potassium tetrachloroaurate (space group C2/c, #15)
functional: AM05
remark: doubtful: it includes the strain energy of another functional's geometry
E_f: -0.92 eV/atom
lab value: KAuCl4 (P21/c): formation enthalpy -609 kJ/mol (isoperibol solution calorimetry)

In2AsP (space group Cm)
functional: DFT-r2SCAN
E_f: -0.37 eV/atom

FeRhPt (space group I4mm, #107)
functional: DFT-PBEsol
remark: not the ground state
E_f: -0.09 eV/atom

Cs₂NiRhS₄ (space group P2/m, #10), 1/1 superlattice
functional: WC
remark: doubtful: it includes the strain energy of another functional's geometry
E_f: -0.64 eV/atom

lead zirconate (space group Amm2, #38)
functional: MACE-MPA-0+D3(BJ) (machine-learned potential)
E_f: -2.64 eV/atom

Li₄AgAuSb₂ (space group P4̄m2, #115), 1/1 superlattice
functional: LAK
remark: doubtful: it includes the strain energy of another functional's geometry
E_f: -0.44 eV/atom

CuAuS₂F₂ (space group P2/c, #13), 2/2 superlattice
functional: rVV10
E_f: -0.75 eV/atom

ZrPtSSe₃ (space group Cm, #8)
functional: RPA@r²SCAN
E_f: -0.96 eV/atom

CsRhS₂ (space group R3̄m, #166)
functional: WC
remark: doubtful: it includes the strain energy of another functional's geometry
E_f: -0.78 eV/atom

ThSi2-type yttrium disilicide (space group I4₁/amd, #141)
functional: RPA@r²SCAN
E_f: -0.50 eV/atom

UAsSe (space group P4/nmm, #129)
functional: SevenNet-0 (machine-learned potential)
E_f: -1.00 eV/atom

CoPdPt₆Si₄ (space group Pm, #6)
functional: PET-OMat-S (machine-learned potential)
E_f: -0.59 eV/atom